MgNiMnF6 [#12] by GGA-PBE => mean atomic volume 12.1 Å3/atom
ZnTaO3F [#7] by B3LYP => computed E_gap 5.88 eV
V2OF3 [Cmcm] by r²SCAN => ΔEf -2.99 eV atom⁻¹
LaNi2Ga2 [#139] by r2SCAN, from the Fermi surface => average plasma frequency 4.86 eV
Rb2TiF6 [#225] by HSE => computed E_gap 7.42 eV
CsTiF4 [#65] by r²SCAN => ΔEf -3.45 eV atom⁻¹
Li4SmHg3 [#63] by r²SCAN (remark: 4f moments left out) => total magnetic moment per atom 0.00 μB per atom
Cs4AsI [#11] by r2SCAN+rVV10 => density 4.32 g/cm3, cohesive energy Ec 2.17 eV atom⁻¹
Zr4Co2Cd2In3 [#10] by r²SCAN => mean atomic volume 20.2 Å3/atom
Na3NbSe4 [#161] by GGA-PBE => total magnetic moment per atom 0.00 μB per atom
Mn2FeF6 [#12] by r2SCAN+U => ΔEf -2.77 eV atom⁻¹
Ca2Cd3Zn [#194] by r²SCAN => mean atomic volume 23.6 Å3/atom
CuAlCl4 [Pmn21] by r2SCAN+rVV10 => total magnetic moment per atom 0.00 μB per atom
NaAgIn2S4 [P2/m] by HSE => computed E_gap 1.18 eV
KAgSe [P4/nmm] by GGA-PBE => total magnetic moment per atom 0.00 μB per atom
CuVSe2 [#122] by r²SCAN => density 5.15 g/cm3, ΔE vs. competing phases 160 meV/atom, cohesive energy Ec 3.99 eV atom⁻¹
LaRh2As2 [#129], no spin by r²SCAN => ΔEf -1.06 eV atom⁻¹
YZnSi [#119] by r²SCAN => density 5.16 g/cm3, ΔE vs. competing phases 40 meV/atom, cohesive energy Ec 4.11 eV atom⁻¹, N(EF) 0.40 per eV per atom
FeCo7 [#225] by r²SCAN => site magnetic moment (max.) 2.93 μB, magnetisation μ0M 2.06 T, absolute value of the spin polarization at EF 59 %, ferromagnetic stabilization energy relative to the lowest competing magnetic order 161 meV per magnetic atom
Ca5CdSn3 [#193] by r²SCAN => density 4.21 g/cm3, ΔE vs. competing phases 67 meV/atom, cohesive energy Ec 3.01 eV atom⁻¹, N(EF) 0.65 per eV per atom
CsTaS3 [Cmc21] by r2SCAN+rVV10 => density 4.89 g/cm3, ΔE vs. competing phases -42 meV/atom, cohesive energy Ec 5.04 eV atom⁻¹
Np3Ir4Ge4 [Immm] by r²SCAN => ΔEf -0.69 eV atom⁻¹
NaMo2OF5 [C2] by r²SCAN => ΔEf -2.42 eV atom⁻¹
Sr2HfTiO6 [#155] by r²SCAN => mean atomic volume 12.8 Å3/atom
Na6(SO4)2S [Fm-3m] by r2SCAN+rVV10 => mean atomic volume 14.1 Å3/atom
Li8Ta8OS15 [Cm] by r²SCAN => G 62.8 GPa, Young's modulus (Y) 153 GPa
TaIr2Zn [#225] by GGA-PBE => ΔEf -0.42 eV atom⁻¹
Fe3O4F [#15] by r²SCAN => mean atomic volume 10.6 Å3/atom
RhTi3Te5 [#160] by r2SCAN+rVV10 => mean atomic volume 23.8 Å3/atom
Li2MnBr4 [#65] by r2SCAN+rVV10 => density 3.99 g/cm3, ΔE vs. competing phases -1 meV/atom, cohesive energy Ec 3.32 eV atom⁻¹
orthorhombic LaGaO3 by GGA-PBE => mean atomic volume 12.2 Å3/atom [experiment: volume = 11.78 Å³/atom (diffraction)]
ilmenite-type CuVO3 [R-3], gap: HSE06, wavelength: 589, thickness: 500 by r2SCAN with independent particles and HSE06's gap, at long wavelengths => index of refraction n(λ → ∞) at the independent-particle level 3.74, long-wavelength birefringence in the independent-particle approximation 0.290